HSE12 gives monoclinic Mn2AuC (space group C2/m, No. 12) a magnetization M of 1.75 μB/atom.

PBEsol+SOC predicts that Rb2NaCe3S6 (space group C2/m) has a magnetization M of 0.24 μB/atom.

PBEsol+U predicts that cubic Cs2VMnF6 (space group Fm-3m, No. 225) has a magnetization M of 0.20 μB/atom.

r2SCAN+rVV10 gives tetragonal SrCr2C2 (space group I4/mmm, No. 139) (ε_biax = +1% in the (001) plane) a magnetization M of 0.81 μB/atom.

r²SCAN gives hexagonal close-packed Ni a magnetization M of 0.74 μB/atom. In experiments on Ni (Fm-3m), the saturation moment per atom is 0.6 μB (bulk value).

HISS gives cubic CrFeCoSi (space group F-43m, No. 216) a magnetization M of 1.59 μB/atom. As measured, CrFeCoSi (alloy, Fm-3m) has a saturation moment per atom of 0.705 μB (saturation magnetization).

GGA-PBEsol gives Ir10CoNi (space group I4/mmm) a magnetization M of 0.16 μB/atom.

r2SCAN+SOC gives L21 Co2MnGa (under uniaxial strain of +4.5% in the [111] direction) a magnetization M of 1.16 μB/atom. When unstrained Co2MnGa (L21 full Heusler (Cu2MnAl type), Fm-3m) is measured, the saturation moment per atom is 1.012 μB (magnetometry).

GGA-PBEsol predicts that tetragonal MnAgAu2S4 (space group I-42m, No. 121) has a magnetization M of 0.25 μB/atom.

r²SCAN predicts that D03 Fe3Ge (uniaxially strained by +2.4% along [111], zero transverse strain) has a magnetization M of 1.83 μB/atom. As measured, unstrained Fe3Ge (Fm-3m) has a saturation moment per atom of 1.323 μB (saturation magnetisation).

HSE gives cubic MnRuNiAl (space group F-43m, No. 216) (under uniaxial strain of +0.75% in the [001] direction) a magnetization M of 1.13 μB/atom.

LDA gives CuMoO4-III (space group P-1) (-4.5% biaxial strain in the (010) plane) (remark: not the ground state) a magnetization M of 0.00 μB/atom.

LDA predicts that cubic Zr3MnO (space group Pm-3m, No. 221) (under uniaxial strain of -3% in the [110] direction) has a magnetization M of 0.52 μB/atom.

HSE predicts that cubic Fr2MoAgCl6 (space group Fm-3m, No. 225) (constrained to the Fr2MoAgBr6 lattice) has a magnetization M of 0.30 μB/atom.

mTASK gives trigonal MnHfSb2 (space group P-3m1, No. 164) a magnetization M of 1.15 μB/atom.

r2SCAN+SOC gives cubic CoPt3 (space group Pm-3m, No. 221) (remark: doubtful: the run may have ended in a false, metastable or unconverged electronic or spin state) a magnetization M of 0.81 μB/atom. Experimentally, it has a saturation moment per atom of 0.61 μB.